Task: estimate the optB88-vdW result for a sheet of GeBiSbSe4.
Answer: ionization potential 5.55 eV

Q: What does rev-vdW-DF2 give for TiMo2S6 in P-31m (on the lattice of TiSn2S6)?
A: The net magnetic moment μ is 0.12 μB per atom.

Task: estimate the r²SCAN+SOC result for Pd<sub>5</sub>Zn<sub>4</sub>Al in P4/mmm, #123.
Answer: density of states N(E) averaged over approximately E<sub>F</sub> ± 0.2 eV 0.314 states/eV per atom

Q: What does r2SCAN give for In<sub>2</sub>Al<sub>2</sub>NAs<sub>3</sub> in Amm2, #38?
A: The lattice parameter along the a axis is 4.012 Å, the unit-cell edge length b is 7.856 Å, the c is 11.05 Å, the volumetric mass density is 4.982 g/cm³, the mean nearest-neighbour (NN) spacing is 2.267 Å and the minimum distance from As to its nearest neighbors is 2.452 Å.

Q: What does rMS-RPBEl give for L12 TiPd<sub>3</sub> (-1.2% uniaxial strain along [111])?
A: The mean atomic volume is 14.7 Å^3/atom.
Measurements on unstrained TiPd3 (Pm-3m) find a volume of 13.94 Å³/atom (diffraction).

Q: What does r2SCAN give for Nb4ZrFe5 in P4/mmm (at 6 GPa)?
A: The density of states N(E) averaged over approximately E<sub>F</sub> ± 0.2 eV is 0.766 states/eV per atom, the spin polarization near the Fermi level is 43.29 %, the polycrystalline shear modulus in the Voigt-Reuss-Hill approximation is 67.51 GPa, the isotropic Young's modulus in the Voigt–Reuss–Hill (VRH) scheme is 180.7 GPa, the second-order elastic constant C<sub>11</sub> is 292.4 GPa and the second-order elastic constant C<sub>12</sub> is 134.7 GPa.

Task: estimate the r²SCAN+rVV10 result for Cd3Mg3S2Se4 in P3m1.
Answer: calculated E<sub>g</sub>^dir 1.734 eV

Task: estimate the PBEsol result for YTlSe<sub>2</sub> in R-3m, #166.
Answer: second-order elastic constant C<sub>33</sub> 78.11 GPa, second-order elastic constant C<sub>44</sub> 31.13 GPa, Poisson's ratio (Voigt–Reuss–Hill average) 0.257, polycrystalline longitudinal sound velocity 3.438 km/s, shear sound speed (polycrystalline) 1.967 km/s and θ<sub>D</sub>^el 214.9 K

Q: What does HSE06 give for Tl<sub>2</sub>TeCl<sub>4</sub>Br<sub>2</sub> in I4/mmm, #139 (on the lattice of Cs2TeCl4Br2)?
A: The mean nearest-neighbour (NN) spacing is 2.868 Å and the average distance from the Tl site to its 12 nearest neighbors is 3.857 Å.

Q: What does rVV10 give for Pb<sub>2</sub>PtO<sub>2</sub>F<sub>2</sub> in I4/mmm, #139?
A: The density of states N(E) averaged over approximately E<sub>F</sub> ± 0.2 eV is 0.395 states/eV per atom.

Task: estimate the LDA result for NaBaHgSb in F-43m, #216.
Answer: Poisson's ratio (Voigt–Reuss–Hill average) 0.343, polycrystalline longitudinal sound velocity 2.913 km/s, shear sound speed (polycrystalline) 1.425 km/s and θ<sub>D</sub>^el 154.1 K

Q: What does HSE06 give for CdZnO<sub>2</sub> in P3m1, #156 (-0.5% uniaxial strain along [1-100])?
A: The calculated band-gap energy is 1.28 eV.